Q: What does r²SCAN give for C14 Laves phase TiFe₂?
A: The net magnetic moment is 1.14 μB per atom.

Task: estimate the r²SCANh result for Li₅AgS₃ (space group Imm2).
Answer: volume 16.1 Å³ per atom

Task: estimate the r²SCAN result for Ti4CrMn6Fe (space group R-3m).
Answer: volume 13.9 Å³ per atom

Task: estimate the GGA-PBE result for Ca₂CrVO₆ (space group P2₁/c).
Answer: formation energy -2.60 eV per atom

Q: What does r²SCAN give for silver(I) hydrosulfide (space group P2₁3)?
A: The net magnetic moment is 0.00 μB per atom.

Q: What does r²SCAN give for Yb₂(BO₃)F (space group Amm2)?
A: The volume is 13.0 Å³ per atom.

Q: What does r²SCAN give for LiHfIrSn (space group F-43m)?
A: The volume is 17.3 Å³ per atom.

Q: What does r²SCAN give for LuMg₃ (space group P6₃/mmc)?
A: The volume is 24.1 Å³ per atom.

Q: What does GGA-PBE give for LaPS (space group Pnma)?
A: The density is 4.88 g/cm³, the energy above competing phases is 51 meV/atom, the cohesive energy is 5.21 eV/atom and the states at Fermi level is 0.01 per eV per atom.

Q: What does r²SCAN+rVV10 give for Na₃In₂Bi₃ (space group Cmcm)?
A: The volume is 31.2 Å³ per atom.

Task: estimate the r²SCAN+U result for MnSnF₆ (space group Fm-3m).
Answer: volume 16.9 Å³ per atom
As measured, MnSnF6 (R-3) has a volume of 14.93 Å³/atom (diffraction).

Task: estimate the r²SCAN result for Ni₂Be₅ (space group P6/mmm).
Answer: net magnetic moment 0.00 μB per atom

Q: What does r²SCAN give for rubidium tetrafluoroaluminate (space group P4/mbm)?
A: The calculated least direct gap is 8.31 eV.

Task: estimate the r²SCAN result for C15 SrPd₂.
Answer: density 8.23 g/cm³, cohesive energy 3.99 eV/atom and states at Fermi level 0.32 per eV per atom
Experiment gives it a density of 8.474 g/cm³ (Cu2Mg type (C15)).

Task: estimate the r²SCAN+rVV10 result for NaNi4P2 (space group P42/mnm).
Answer: volume 12.1 Å³ per atom

Task: estimate the r²SCAN result for Hf₃In (space group R3m).
Answer: net magnetic moment 0.00 μB per atom

Task: estimate the r²SCAN result for Rb₂BaHfO₄ (space group P2/c).
Answer: net magnetic moment 0.00 μB per atom

Task: estimate the r²SCAN result for LiBeAl₂ (space group Cmcm).
Answer: formation energy -0.03 eV per atom

Task: estimate the the Hubbard-I limit (on PBEsol, with multiplets scaled to measurement) result for Sm5MgBi3 (space group P63/mcm).
Answer: f ion's valence in the Hubbard-I limit 3 and energy to bring an electron from the filled bands into the f shell, in the Hubbard-I limit 0.5 eV

Task: estimate the HSE result for FeS (space group P321).
Answer: net magnetic moment 0.00 μB per atom

Q: What does r²SCAN+rVV10 give for BaSc₂ZrS₆ (space group P312)?
A: The density is 3.17 g/cm³, the energy above competing phases is 27 meV/atom and the cohesive energy is 5.67 eV/atom.

Task: estimate the r²SCAN result for NbOs2B6 (space group Cmcm).
Answer: net magnetic moment 0.00 μB per atom

Q: What does r²SCAN give for DyPtSi (space group Pnma)?
A: The mass that the first step takes up as O2 is 3.1 %.

Q: What does GGA-PBE give for cobalt(IV) oxide (space group P-3m1)?
A: The largest atomic moment is 0.71 μB, the magnetisation is 0.00 T, the size of the spin polarisation at Fermi level is 0.0 % and the lead of parallel spins over the best other order is -1 meV per magnetic atom.

Q: What does r²SCAN+U give for CoNbF₆ (space group P-1)?
A: The density is 4.00 g/cm³ and the energy above competing phases is 39 meV/atom.

Q: What does r²SCAN give for KICl (space group I4/mmm)?
A: The net magnetic moment is 0.00 μB per atom.

Q: What does r²SCAN give for IrSbP (space group P2₁/c)?
A: The density is 10.24 g/cm³, the energy above competing phases is -11 meV/atom and the cohesive energy is 4.99 eV/atom.

Task: estimate the HSE result for Cd2OS (space group Pmc21).
Answer: volume 20.4 Å³ per atom

Q: What does r²SCAN give for CsMgIrF₆ (space group Imma)?
A: The volume is 15.6 Å³ per atom.

Q: What does r²SCAN+U fit to orders give for FeIrF₆ (space group R-3)?
A: The magnon bandwidth by the fit to orders is 2 meV, the Curie-Weiss temperature by the fit to orders is 10 K and the spin-wave stiffness by the fit to orders is 6 meV Å².

Task: estimate the r²SCAN+rVV10 result for CaEu₂H₆ (space group I4/mmm).
Answer: density 4.61 g/cm³, energy above competing phases 41 meV/atom, cohesive energy 3.00 eV/atom and states at Fermi level 0.46 per eV per atom

Q: What does r²SCAN give for V3BN (space group Cmcm)?
A: The shear modulus is 153 GPa and the Young's modulus is 385 GPa.